When C4H9PO4S (space group Pc, no. 7) (uniaxially strained by +2% along [001]) is calculated with r2SCAN+rVV10, the hole effective mass mh* harmonically averaged over directions is 1.815 m_e.
When Zr2FeSi2 (space group C2/m, no. 12) (uniaxially strained by -1.5% along [001]) is calculated with DFT (r2SCAN), the lattice constant a is 9.843 Å, the unit-cell parameter b is 3.922 Å, the cell parameter along the c axis is 9.323 Å, the mass per unit volume is 6.162 g/cm³, the average nearest-neighbor distance is 2.454 Å and the minimum first-shell coordination distance d_min of Si is 2.246 Å.
We ran DFT (PBEsol) on Pd6PbSb (space group C2/m) (C2/m order) and found that its mean atomic volume is 16.2 Å³ per atom.
We ran PET-MAD-S 1.6 (machine-learned potential) on PbSi8C (space group R3m, no. 160) and found that its bulk modulus B is 82 GPa.
When MnGa2Se4 (space group I-4, no. 82) (uniaxially strained by +0.5% along [001]) is calculated with hybrid DFT (HSE06), the net magnetic moment μ is 0.71 μB/atom.
We ran DFT (PBEsol) on CaCdAs (space group C2/m, no. 12) and found that its mean atomic volume is 24.9 Å³ per atom.
We ran DFT (LDA) on K2ZrTaO6 (space group Fm-3m) and found that its computed band-gap energy is 0.00 eV.
We ran SevenNet-l3i5 (machine-learned potential) on HfTiBr6 (space group Fm-3m, no. 225) (remark: not the ground state) and found that its Hill-averaged shear modulus GH is 17.30 GPa, its VRH Young's modulus is 44.67 GPa, its elastic stiffness coefficient c11 is 82.26 GPa, its elastic stiffness coefficient c12 is 12.32 GPa, its elastic stiffness coefficient c44 is 10.35 GPa and its VRH Poisson's ratio is 0.291.
When WCrSi4C6 (space group P3m1, no. 156) (+2.4% equibiaxial strain in (0001), other strain components zero) is calculated with PBEsol+DMFT, the highest long-lived on-site d-electron moment in the paramagnetic (PM) phase is 1.797 μ_B and the maximum equal-time d-shell moment is 2.438 μ_B.
When C10H10FeN4O10 (space group P-1, no. 2) (at p = 1.5 GPa) is calculated with r2SCAN+rVV10, the electron band mass is 3.26 m_e.
We ran SCAN on InBSb2 (space group R3m) (remark: doubtful: it includes the strain energy of another functional's geometry) and found that its formation energy is 0.40 eV per atom.
We ran DFT (r2SCAN) on Sn5Si4C3 (space group Pm, no. 6) and found that its formation energy is 0.50 eV per atom.
When unstrained PbS0.5Se0.5 (alloy, Fm-3m) is measured, the band gap is 0.33 eV (300 K). When Pb2SeS (space group P4/mmm, no. 123) (under +3% shear between [001] and [110]) is calculated with OFR2, the computed min. direct gap is 0.237 eV.
When CdSnO3 (space group R32) (on the lattice of ZnSnO3) is calculated with DFT (PBEsol), the hole effective mass mh* harmonically averaged over directions is 1.275 m_e.
In experiments on unstrained TiRu (Pm-3m), the volume is 14.42 Å³/atom (diffraction). When B2 TiRu (space group Pm-3m) (+0.75% uniaxial strain along [111]) is calculated with DFT (PBEsol), the mean atomic volume is 14.1 Å³ per atom.
When Ti2Cu3 (space group P4/nmm, no. 129) is calculated with AM05, the computed band-gap energy is 0.00 eV.
We ran DFT (PBEsol) on W2NiPt (space group Pmmm, no. 47) and found that its formation energy is -0.09 eV per atom.
When NaLi2AcSb2 (space group P-3m1, no. 164) is calculated with DFT (PBEsol), the formation energy is -0.83 eV per atom.
We ran TASK on Br (space group P21/c, no. 14) and found that its computed min. direct gap is 1.618 eV.
When CoAu2Ga2 (space group P3m1, no. 156) is calculated with DFT (PBEsol), the elastic stiffness coefficient c13 is 112.7 GPa, the elastic stiffness coefficient c33 is 194.0 GPa, the elastic stiffness coefficient c44 is 27.83 GPa, the maximum local spin moment is 0.728 μ_B, the VRH Poisson's ratio is 0.407 and the longitudinal sound speed in the polycrystalline material is 3.726 km/s.
We ran hybrid DFT (HSE06) on NaAgZnSnS4 (space group I-4, no. 82) and found that its computed min. direct gap is 2.087 eV.
We ran DFT (LDA) on CaCoSn (space group P4/nmm) and found that its net magnetic moment μ is 0.00 μB/atom.
When Cu2SiSe2S (space group Cmc21, no. 36) is calculated with DFT (r2SCAN), the mean atomic volume is 19.5 Å³ per atom.
When TaMoAsSb (space group Imm2, no. 44) is calculated with DFT (PBEsol), the formation energy is -0.09 eV per atom.
We ran DFT (PBEsol) on Bi2Ir2O7 pyrochlore (uniaxially strained by +0.8% along [111]) and found that its density of electronic states g(E) within roughly 0.4 eV on either side of the Fermi level is 0.342 states/eV per atom, its strain energy is 0.536 meV per atom and its uniaxial normal stress (compression negative) is 1.875 GPa.
We ran GLLB-SC on Mg4Zn4S7Se (space group P3m1, no. 156) and found that its hole effective mass mh* harmonically averaged over directions is 0.758 m_e.
When AgNi4Sn (space group F-43m, no. 216) is calculated with PBEsol+DMFT, the highest long-lived on-site d-electron moment in the paramagnetic (PM) phase is 0.173 μ_B, the maximum equal-time d-shell moment is 0.999 μ_B and the quasiparticle mass renormalisation is 1.768.
We ran HISS on C10H6O6 (space group C2/c, no. 15) (at p = 1 GPa) and found that its computed min. direct gap is 3.461 eV.
We ran DFT (r2SCAN) on Ti6Fe5Al (space group Immm) (at 4 GPa) and found that its lattice constant a is 4.174 Å, its unit-cell parameter b is 5.942 Å, its cell parameter along the c axis is 12.51 Å, its mass per unit volume is 6.350 g/cm³, its average nearest-neighbor distance is 2.529 Å and its minimum first-shell coordination distance d_min of Fe is 2.519 Å.
When Rb4HClBr2 (space group P2/m, no. 10) is calculated with DFT (r2SCAN), the bulk modulus B is 14 GPa.
When Mn2Pd3Al (space group P4mm, no. 99) (opposite spins on successive (001) layers) is calculated with DFT (r2SCAN), the net magnetic moment μ is 0.03 μB/atom.
When Hg2SnGeSb3P (space group P1, no. 1) is calculated with DFT (r2SCAN), the mean atomic volume is 30.6 Å³ per atom.